Simulation summary

compound	space group	functional	volume per atom [Å3/atom]	observed
MoNb2Ti3Si2	C2	PET-MAD-S 1.6 (machine-learned potential)	15.5	-
Sc4C2F	R-3m	r²SCAN	15.1	-
Bi2CaLi2Na2	R-3m	PBEsol	26.1	-
Cs3HSe2O8	C2/m	PBEsol	19.3	Cs3HSe2O8 (P21/m): volume 18.91 Å³/atom (diffraction)
Nb2Y5O12	C2/m	r²SCAN	13.4	-
Ga3MoZr4	I4/mcm	MACE-MPA-0 (machine-learned potential)	18.8	-
MgGaAlSe2Te2	C2	HSE06	29.0	-
Co2Ni3Al5	C2/m	PBEsol	11.6	-
Ru2YbGe2	I4/mmm	MACE-MPA-0 (machine-learned potential)	18.3	-
BiCaS2Br	C2/m	PBEsol	26.5	-
B4As3P	P63mc	MS1	13.2	-
InCuSrSe3	Cmcm	PET-OMat-S (machine-learned potential)	24.1	-
Ag3Sc2Mg2	R-3m	SevenNet-0 (machine-learned potential)	21.5	-
Ru5ZrSc4	P4/mmm	r2SCAN+rVV10	16.3	-
BiInAu	P63mc	PBEsol	26.0	-
Cr2MoNbC2	P4mm	r2SCAN+rVV10	11.2	-